Calculated properties

compound, space group, system, theory, V/N [Å3/atom], measured
Sn2Ge9Pb, P3m1, -, GFN1-xTB (tight binding), 26.9, -
Ta5W, P-3m1, at p = 4 GPa, EAM (force field), 17.3, -
PbSe2, I4/mcm, -0.75% strain applied along the [100] axis, optB88-vdW, 28.7, -
BeMgCd2Te3Se, Cm, -, r²SCAN, 29.6, -
MoNb7, P4/mmm, -, LDA, 16.8, -
Ag2SeTe2Ti, Cmc2_1, -, HSE, 29.7, -
K2O3Pb2, I2_13, -, r²SCAN, 21.5, volume = 21.31 Å³/atom (diffraction)
C4Ge3Ti, R3m, -, GFN1-xTB (tight binding), 12.2, -
RuTi3, Fm-3m, -, SCAN, 15.5, -
SrPtZn, P4/nmm, -, r²SCAN, 22.8, -
BaSSeTe, Pmm2, -, GGA-PBEsol, 28.8, -
S3SeTiZr, Cm, -, BEEF-vdW, 23.8, -
CuLiMgZn, F-43m, -, r²SCAN, 14.9, -
Ag2GeHgSTe3, Cm, -, HSE, 30.2, -
AsLaRu2Si, I4mm, at p = 6 GPa, HSE, 17.2, -
Nb5Pd, Cmmm, -, HSE, 17.2, -